Calculated properties

Within rev-vdW-DF2, a neutral Ta self-interstitial in triclinic TaZr<sub>2</sub>Se<sub>5</sub>Te [No. 1] (36-atom cell) is found to have a mean density of states in a window of roughly ±0.4 eV centred on E<sub>F</sub> of 0.438 states/eV per atom. monoclinic CuIr<sub>2</sub>Sc<sub>3</sub> [No. 10] was studied in PBEsol, where its mean density of states in a window of roughly ±0.4 eV centred on E<sub>F</sub> equals 0.524 states/eV per atom. Within LDA, neutral interstitial C in rhombohedral Zr<sub>4</sub>ScSe<sub>8</sub> [No. 166] (26-atom cell) is found to have a mean density of states in a window of roughly ±0.4 eV centred on E<sub>F</sub> of 0.322 states/eV per atom. Ta3Nb4CN6 [I4mm] was studied in r²SCAN+SOC, where its mean density of states in a window of roughly ±0.4 eV centred on E<sub>F</sub> equals 0.403 states/eV per atom. Re incorporated on the Mo sublattice (site 2 of 3) in tetragonal Mo<sub>6</sub>VNb [No. 123] (1 in 24) was studied in AM05, where its mean density of states in a window of roughly ±0.4 eV centred on E<sub>F</sub> equals 0.536 states/eV per atom. A neutral vacancy on the Sn sublattice (site 1 of 2) in rhombohedral Sn<sub>3</sub>Se<sub>4</sub> [No. 166] (28-atom cell) was studied in r2SCAN, where its mean density of states in a window of roughly ±0.4 eV centred on E<sub>F</sub> equals 0.393 states/eV per atom. Mo incorporated on the Ru sublattice in hexagonal Ru<sub>2</sub>ZrBa<sub>3</sub>O<sub>9</sub> [No. 194] (1 in 4) was studied in r²SCAN+rVV10 (remark: doubtful: the cells may be in different spin or electronic states, so their differences needn't come from the stated change), where its mean density of states in a window of roughly ±0.4 eV centred on E<sub>F</sub> equals 0.281 states/eV per atom. Within AM05, Hf incorporated on the Y sublattice in ThSi2-type YSi<sub>2</sub> [No. 141] (1 in 10) is found to have a mean density of states in a window of roughly ±0.4 eV centred on E<sub>F</sub> of 0.435 states/eV per atom. Heusler InCu<sub>2</sub>Ce was studied in BEEF-vdW, where its mean density of states in a window of roughly ±0.4 eV centred on E<sub>F</sub> equals 1.791 states/eV per atom, its spin polarization near the Fermi level equals 54.78 % and its largest local magnetic moment (spin contribution) equals 0.613 μ_B. When it is measured, the ordered moment is 0.4 μB (single crystal, for Ce, neutron scattering). Within LDA, tetragonal Co<sub>2</sub>Ti<sub>2</sub>Y [No. 139] is found to have a mean density of states in a window of roughly ±0.4 eV centred on E<sub>F</sub> of 0.869 states/eV per atom. A neutral vacancy on the Ca sublattice in tetragonal ordered CaPt<sub>2</sub>Sn<sub>0.5</sub>Si<sub>1.5</sub> [No. 115] (30-atom cell) was studied in BLYP, where its mean density of states in a window of roughly ±0.4 eV centred on E<sub>F</sub> equals 0.462 states/eV per atom. Within PBEsol, monoclinic Sn<sub>2</sub>AgCu<sub>5</sub>Sb<sub>2</sub> [No. 6] is found to have a mean density of states in a window of roughly ±0.4 eV centred on E<sub>F</sub> of 0.367 states/eV per atom, a Hill-averaged shear modulus G<sub>H</sub> of 14.98 GPa, a Young's modulus (Voigt–Reuss–Hill average) of 42.76 GPa, a highest phonon frequency at q = 0 for the cell used in the calculation of 192.3 cm⁻¹, an energy of mixing ΔE<sub>mix</sub> (reference states: Ag<sub>3</sub>SnSb and Cu<sub>3</sub>SnSb, both in space group P21/m) of 16.62 meV/atom and a polycrystalline Poisson's ratio ν (Hill average) of 0.427. Within N12, orthorhombic AgNaTe<sub>2</sub>O<sub>7</sub> [No. 74] is found to have a mean density of states in a window of roughly ±0.4 eV centred on E<sub>F</sub> of 0.206 states/eV per atom. TaPd6Zn [P4/mmm] was studied in AM05, where its mean density of states in a window of roughly ±0.4 eV centred on E<sub>F</sub> equals 0.499 states/eV per atom. Neutral interstitial H in tetragonal Al<sub>3</sub>Cu<sub>2</sub>Pt<sub>3</sub> [No. 99] (32-atom cell) was studied in PBEsol, where its mean density of states in a window of roughly ±0.4 eV centred on E<sub>F</sub> equals 0.363 states/eV per atom. Within LDA, hexagonal Al<sub>9</sub>Pd<sub>2</sub>Ba [No. 191] is found to have a mean density of states in a window of roughly ±0.4 eV centred on E<sub>F</sub> of 0.351 states/eV per atom. Within HSE06, a neutral vacancy on the In sublattice (7-fold site) in cubic In<sub>7</sub>Ni<sub>3</sub> [No. 229] (40-atom cell) is found to have a mean density of states in a window of roughly ±0.4 eV centred on E<sub>F</sub> of 0.275 states/eV per atom. Within r2SCAN, S substituting for P in Cu3P [P63cm] (1 in 6) (remark: doubtful: this method may have relaxed the cell to another structure than the given one) is found to have a mean density of states in a window of roughly ±0.4 eV centred on E<sub>F</sub> of 0.171 states/eV per atom. A neutral Al-on-Y antisite in CsCl-type AlY (32-atom cell) was studied in vdW-DF-cx, where its mean density of states in a window of roughly ±0.4 eV centred on E<sub>F</sub> equals 0.472 states/eV per atom. Within MVS, monoclinic Ta<sub>5</sub>ZrC<sub>6</sub> [No. 10] is found to have a mean density of states in a window of roughly ±0.4 eV centred on E<sub>F</sub> of 0.274 states/eV per atom. A neutral vacancy on the Sn sublattice (site 5 of 6) in monoclinic ordered Sn<sub>0.6</sub>Si<sub>0.4</sub> [No. 8] (30-atom cell) was studied in r²SCAN+SOC, where its mean density of states in a window of roughly ±0.4 eV centred on E<sub>F</sub> equals 0.229 states/eV per atom. Within HSE06, W substituting for Ru in B2 RuAl [Pm-3m] (1 in 32) is found to have a mean density of states in a window of roughly ±0.4 eV centred on E<sub>F</sub> of 0.535 states/eV per atom. P incorporated on the Se sublattice (site 3 of 4) in orthorhombic Mo<sub>3</sub>TaSe<sub>8</sub> [No. 25] (1 in 16) was studied in rVV10 (remark: doubtful: the cells may differ in a second way, such as a distortion that only some of them made, so their differences needn't come from the stated change), where its mean density of states in a window of roughly ±0.4 eV centred on E<sub>F</sub> equals 0.464 states/eV per atom. HfTa3V4C8 [Pm] was studied in OFR2, where its mean density of states in a window of roughly ±0.4 eV centred on E<sub>F</sub> equals 0.432 states/eV per atom. Within LDA, a neutral O interstitial in BaNbAs [P4/nmm] (24-atom cell) is found to have a mean density of states in a window of roughly ±0.4 eV centred on E<sub>F</sub> of 0.471 states/eV per atom. Within BEEF-vdW, a neutral Ir vacancy (next to 3 Ca and 6 Sn) in CaIrSn [P31m] (27-atom cell) is found to have a mean density of states in a window of roughly ±0.4 eV centred on E<sub>F</sub> of 0.575 states/eV per atom. Within HSE06, Nb8RuAl3C4 [Imm2] is found to have a mean density of states in a window of roughly ±0.4 eV centred on E<sub>F</sub> of 0.294 states/eV per atom. rhombohedral Zn<sub>9</sub>Hf<sub>2</sub>La [No. 166] was studied in HSE06, where its mean density of states in a window of roughly ±0.4 eV centred on E<sub>F</sub> equals 0.544 states/eV per atom. TiWP2 [P-3m1] was studied in AM05, where its mean density of states in a window of roughly ±0.4 eV centred on E<sub>F</sub> equals 0.468 states/eV per atom. A neutral Ca vacancy in CaAu2Si2 [I4/mmm] (25-atom cell) was studied in PBEsol, where its mean density of states in a window of roughly ±0.4 eV centred on E<sub>F</sub> equals 0.358 states/eV per atom. Within r2SCAN, tetragonal Cd<sub>2</sub>CaSbBr<sub>3</sub> [No. 123] is found to have a mean density of states in a window of roughly ±0.4 eV centred on E<sub>F</sub> of 0.230 states/eV per atom. Within BEEF-vdW, Ca substituting for Sr (12-fold site) in Sr3Zn2Sn2 [C2/m] (1 in 15) is found to have a mean density of states in a window of roughly ±0.4 eV centred on E<sub>F</sub> of 0.482 states/eV per atom.